First-principles data

Crystal, Symmetry, System, Functional, Remark, Highest zone-center phonon [cm⁻¹], experiment
cubic stannic sulfide, Fd-3m, -, optPBE-vdW, without LO-TO splitting, 302, "SnS2 (P-3m1): highest zone-centre phonon = 339 cm⁻¹ (single crystal, room-temperature far-infrared reflectivity)"
trigonal Al2TaC3, P-3m1, -, rev-vdW-DF2, without LO-TO splitting, 664, -
Pt2CuAl, I4/mmm, -, r2SCAN, without LO-TO splitting, 283, -
tetragonal TiPt6Pd, P4/mmm, -, PET-OMAD-S (machine-learned potential), without LO-TO splitting, 203, -
cubic IrPdCuGa, F-43m, -, PET-OMAD-S (machine-learned potential), without LO-TO splitting, 211, -
RhPt2Zn3, P4/mmm, -, MACE-MPA-0 (machine-learned potential), without LO-TO splitting, 192, -
orthorhombic HfNbMo, Imma, -, SevenNet-0 (machine-learned potential), without LO-TO splitting, 211, -
RhO2F6, P-1, at 4 GPa, MACE-MPA-0+D3(BJ) (machine-learned potential), without LO-TO splitting, 1701, -
Ga7N2P5, R3m, -, SevenNet-l3i5 (machine-learned potential), without LO-TO splitting, 518, -
monoclinic Ge2BiSbSe5, Cm, uniaxial strain ε = -1% along [100], PBEsol, without LO-TO splitting, 185, -
alpha-trigermanium tetranitride, -, (11-20)-plane biaxial strain: +1.2%, r2SCAN, without LO-TO splitting, 883, "unstrained Ge3N4 (Fd-3m): highest zone-centre phonon = 854 cm⁻¹ (polycrystal, Raman)"
hexagonal FrLaO2, P6_3/mmc, -, HSE03+SOC, without LO-TO splitting, 431, -
trigonal Mg2Hg3Zn3Te8, P3m1, -, r2SCAN, without LO-TO splitting, 280, -
orthorhombic molybdenum diboride, Pmmn, -, LDA, without LO-TO splitting, 781, -
ScZrCu2, P4mm, -, MACE-MPA-0 (machine-learned potential), without LO-TO splitting, 194, -
rhombohedral Zn2SnSiO6, R3, "+3.6% (11-20) biaxial strain, out-of-plane dimension fixed", PBEsol, without LO-TO splitting, 666, -